InGaSSe (space group R3m), I substituting for Se, 1 in 7 by DFT (LDA) (remark: doubtful: it includes the strain energy of another functional's geometry) -> ΔE_sub 1.16 eV
Pb2STe (space group P3m1), (11-20) surface, 6.5 Å film by DFT-PBE (remark: doubtful: it includes the strain energy of another functional's geometry) -> γ_surf 0.39 J/m²
CuAl7 (space group #12), neutral Cu vacancy, aluminum-rich, 32 atoms/cell by SevenNet-l3i5 (machine-learned potential) -> energy of formation 0.52 eV
Ta2N (space group P-31m), Sb substituting for Ta, 16.7% Sb by DFT-PBE -> a 5.475 Å, c lattice constant 5.007 Å, doped-site bond distance d_avg, averaged over the 3 nearest neighbours 2.600 Å, change in cell volume per atom 6.087 %
Cu6Zn (100) surface (space group #12), 10.3 Å thin film by DFT-PBEsol -> work function φ 4.56 eV
ScLiSn (space group #216), Pb replacing Li, 1-in-8 replacement by DFT-PBE -> ΔE_sub 1.25 eV
FeF2 (space group P42/mnm), (001) surface, 4.2 Å film by DFT-PBE (remark: not the ground state; doubtful: it includes the strain energy of another functional's geometry) -> γ_surf 0.48 J/m²
ZrSi5N8 (space group #82), neutral Si vacancy (site 1 of 2), simulation box of 28 atoms by HSE06@PBE (remark: doubtful) -> calculated widest DOS gap near the Fermi level E_F 1.431 eV
Co5Ag2 (space group #12) by DFT-PBE -> D(E) averaged from about 0.4 eV below to about 0.4 eV above E_F 0.959 states/eV per atom, spin polarisation of the electronic states near the Fermi level -65.80 %, highest spin moment of any atom 1.804 μB
Sc5N4P (001) surface (space group #87), 9.5 Å thin film by DFT-PBE -> average distance from each atom to its closest neighbor 2.212 Å, film thickness measured between the outermost atomic centers 8.225 Å, minimum nearest-neighbour distance 2.148 Å
beta-Sn3N4 (space group P63/m), (0001) surface, 8.6 Å film by DFT-PBE (remark: doubtful: it includes the strain energy of another functional's geometry) -> γ_surf 1.55 J/m²
Cd3ZnS3Se (space group #160), neutral Se-on-S antisite defect, simulation box of 32 atoms by PBEsol+D3 -> calculated widest DOS gap near the Fermi level E_F 0.927 eV, calculated HOMO-LUMO gap 0.927 eV
Ni3Al4 (001) surface (space group #12), 9.1 Å thin film by AM05 (remark: doubtful: it includes the strain energy of another functional's geometry) -> γ_surf 1.76 J/m²
CdZn4Se3Te2 (space group #160) by optB88-vdW (remark: doubtful: it includes the strain energy of another functional's geometry) -> formation energy per atom -0.50 eV/atom
beta-ZrSi (space group Cmcm), (110) surface, 14.0 Å film by DFT-PBEsol -> average distance from each atom to its closest neighbor 2.561 Å, film thickness measured between the outermost atomic centers 12.47 Å, minimum nearest-neighbour distance 2.421 Å
lithium nitride hydride (001) surface (space group #88), 7.4 Å thin film by WC -> IP 2.39 eV
CaMgRh4O8 (space group F-43m) by DFT-r2SCAN (remark: doubtful: it includes the strain energy of another functional's geometry) -> mixing enthalpy with respect to Fd-3m MgRh2O4 and Fd-3m CaRh2O4 15.71 meV atom⁻¹
cuprite-type silver(I) oxide by DFT-PBE -> a 4.811 Å; vs observed: a = 4.7 Å (diffraction)
TiTa2Ge2Si4 (space group #5), neutral Ta vacancy, simulation box of 27 atoms by DFT-PBE -> D(E) averaged from about 0.4 eV below to about 0.4 eV above E_F 0.345 states/eV per atom
Ba3SrNb2O9 (space group #164), F replacing O (6-fold site), 1-in-18 replacement by DFT-PBEsol -> ΔE_sub 0.21 eV
WMoS4 (space group #187), neutral S self-interstitial, -3% biaxial strain in the (0001) plane, 24-atom supercell by PBE+D3(BJ) -> maximum atomic displacement in the host lattice 0.940 Å
BaNi2As2 (space group #12) by PET-OMat-S (machine-learned potential) -> mean atomic volume 20.4 Å3/atom
MgSn2O3 (space group #12) by PBE+D3(BJ) -> average spacing between adjacent layers 4.664 Å
rock-salt LaSb (space group Fm-3m), (001) surface, 9.8 Å film by PET-OMat-S (machine-learned potential) -> γ_surf 0.48 J/m²
TeSe11 (space group #5) by PET-OMAD-S+D3(BJ) (machine-learned potential) (remark: doubtful: it relaxed to a cell whose proportions differ from the given one's by over 8%) -> mean atomic volume 23.0 Å3/atom
rocksalt hafnium monocarbide (110) surface (space group #225), 13.0 Å thin film by DFT-PBEsol -> work function φ 3.66 eV; vs observed: HfC (Fm-3m): work function = 4.63 eV
TiSeS (space group #164), neutral Ti vacancy (next to 6 Se), 24-atom cell, chemical potentials of the pure elements by optB88-vdW (remark: doubtful: it includes the strain energy of another functional's geometry) -> energy of formation 5.31 eV
BiSbSeTe2 (space group #12) by MACE-MPA-0+D3(BJ) (machine-learned potential) (remark: without LO-TO splitting) -> ω_max(Γ) 174 cm-1
cristobalite-like boron phosphate, neutral B self-interstitial, 30-atom cell, chemical potentials of the pure elements by PW91 (remark: doubtful: it includes the strain energy of another functional's geometry) -> energy of formation 3.77 eV
RhCo (001) surface (space group #12), 7.9 Å thin film by DFT-PBEsol -> average distance from each atom to its closest neighbor 2.488 Å, film thickness measured between the outermost atomic centers 6.229 Å, minimum nearest-neighbour distance 2.449 Å
SnSi2Ge3 (space group #119) by DFT-PBEsol -> calculated energy band gap 0.16 eV
Ga2Al2As3Sb (space group R3m), neutral Al-on-Ga antisite (next to 4 As), 32-atom cell, from the pure elements by PET-OMat-S (machine-learned potential) -> energy of formation -0.28 eV